| formula | symmetry | system | functional | V/N [Å3/atom] | experimental value |
|---|---|---|---|---|---|
| RuAgCu2 | P3m1, no. 156 | - | r²SCAN | 14 | - |
| fluorite-type LuH2 | Fm-3m | +1.5% biaxial strain in the (001) plane | PET-MAD-S 1.6 (machine-learned potential) | 11 | unstrained LuH2 (Fm-3m): volume 10.62 Å³/atom (diffraction) |
| AgCuPt | F-43m, no. 216 | - | GGA-PBEsol | 16 | - |
| 3C-Ag | - | at p = 3 GPa | GGA-PBE | 17 | Ag (Fm-3m) at ambient pressure: volume 17.05 Å³/atom (293 K, diffraction) |
| K2S | Fm-3m, no. 225 | - | PET-OMAD-S (machine-learned potential) | 33 | volume 33.65 Å³/atom (diffraction) |
| TiNbC2 | P-3m1, no. 164 | - | MACE-MPA-0 (machine-learned potential) | 11 | - |
| TlLuS2 | R-3m, no. 166 | - | GGA-PBEsol | 24 | - |
| B3 ZnO | - | uniaxial strain ε = -1.5% along [111] | MACE-MPA-0+D3(BJ) (machine-learned potential) | 12 | unstrained ZnO (P63mc): volume 11.90 Å³/atom (293 K, diffraction) |